GW (G₀W₀@PBE) gives 2H-LiNbS2 (-1.2% uniaxial strain along [11-20]) a calculated smallest direct gap of 1.984 eV. In experiments on HfS0.5Se1.5 (alloy, P-3m1), the band gap is 1.35 eV (300 K, optical absorption edge). HSE06@PBE predicts that ordered HfS0.5Se1.5 (No. 156) has a calculated smallest direct gap of 2.129 eV. DFT-PBE gives lanthanum yttrium lutetium oxide (La2YLuO6) (No. 6) a calculated smallest direct gap of 4.309 eV. Experimentally, BP (F-43m) has a smallest direct gap of 4.25 eV (film, photo- and electroreflectance). GLLB-SC predicts that c-BP has a calculated smallest direct gap of 4.104 eV. As measured, MgN2Si (Pna21) has a smallest direct gap of 6.35 eV (film, optical transmittance). DFT-PBE gives MgN2Si (No. 166) a calculated smallest direct gap of 5.218 eV. rSCAN predicts that tantalum niobium oxide (TaNbO5) (No. 25) has a calculated smallest direct gap of 3.062 eV. HSE06@PBE gives lithium tantalum niobium oxide (Li2TaNbO6) (No. 83) (at 6 GPa) a calculated smallest direct gap of 4.180 eV. DFT-PBEsol predicts that ordered Sc0.5Ga0.5N (No. 156) has a calculated smallest direct gap of 2.132 eV. DFT-r2SCAN predicts that GeSi5 (No. 156) has a calculated smallest direct gap of 1.734 eV. In experiments on SiC (cubic, F-43m), the smallest direct gap is 6.0 eV (300 K). DFT-PBEsol predicts that 2H-SiC (P63mc) (started as wurtzite) has a calculated smallest direct gap of 3.859 eV. r2SCAN+rVV10 predicts that cesium lithium lutetium chloride (Cs2LiLuCl6) (No. 166) has a calculated smallest direct gap of 5.851 eV. HSEsol predicts that Pb2SnTiO6 (P4/mmm) has a calculated smallest direct gap of 3.044 eV. When CsBr (Pm-3m) is measured, the band gap is 7.18 eV. DFT-r2SCAN gives CsCl-type CsBr (Pm-3m) a calculated smallest direct gap of 5.175 eV. DFT-PBE gives cesium aluminum hydride (CsAlH4) (No. 119) a calculated smallest direct gap of 4.492 eV. DFT-HSE06 predicts that K2PtC2 (P-3m1) has a calculated smallest direct gap of 1.650 eV. DFT-HSE06 gives HgO4S (No. 31) a calculated smallest direct gap of 3.787 eV. DFT-HSE06 gives rhombohedral perovskite KNbO3 (+1% biaxial strain in the (0001) plane) a calculated smallest direct gap of 5.019 eV. HSE06@PBE predicts that gahnite (Al2O4Zn) (-1.2% biaxial strain in the (001) plane) has a calculated smallest direct gap of 6.090 eV. PBEsol+D3 gives ClPSi (No. 1) (+1.6% uniaxial strain along [001], other dimensions held) a calculated smallest direct gap of 0.843 eV. GLLB-SC predicts that InAl2P3 (P3m1) has a calculated smallest direct gap of 2.980 eV. HSE06@PBE gives barium silver oxide (BaAg2O2) (No. 141) (+1% biaxial strain in the (110) plane) a calculated smallest direct gap of 3.014 eV. GW (G₀W₀@PBE) gives C3Si (No. 115) (+3% biaxial strain in the (001) plane) a calculated smallest direct gap of 2.614 eV. r2SCAN+D3(BJ) gives CCaO3 (No. 62) (-1.6% biaxial strain in the (001) plane) a calculated smallest direct gap of 5.371 eV. GLLB-SC predicts that ordered Hf0.5Zr0.5Cl4 (No. 3) (+1.5% biaxial strain in the (001) plane) has a calculated smallest direct gap of 6.092 eV. HSE06@PBE gives cadmium indium gallium selenide (CdInGaSe4) (No. 82) (-4.5% biaxial strain in the (110) plane) a calculated smallest direct gap of 1.716 eV. DFT-HSE06 gives Cd3STe5Zn3 (No. 156) (on the lattice of Hg3Zn3STe5) a calculated smallest direct gap of 1.283 eV. DFT-HSE06 gives Cd2Hg2SeTe3 (No. 8) (+3.38% shear strain between [100] and [010]) a calculated smallest direct gap of 0.244 eV. HSE06@PBE predicts that O5SbTa (No. 6) has a calculated smallest direct gap of 3.985 eV. PBE0@PBE gives GeO8SiSn2 (No. 65) a calculated smallest direct gap of 4.017 eV. As measured, unstrained GaN (cubic, F-43m) has a band gap of 3.3 eV. PBE0@PBE gives zinc blende GaN (+1% uniaxial strain along [111]) a calculated smallest direct gap of 3.575 eV. HSE06@PBE gives Al3B4N7 (Cm) (at 8 GPa) a calculated smallest direct gap of 4.170 eV. As measured, unstrained LiTaO3 (R3c) has a smallest direct gap of 4.9 eV (298 K). DFT-HSE06 predicts that lithium tantalum oxide (LiTaO3) (No. 63) (-3% biaxial strain in the (100) plane) has a calculated smallest direct gap of 5.437 eV.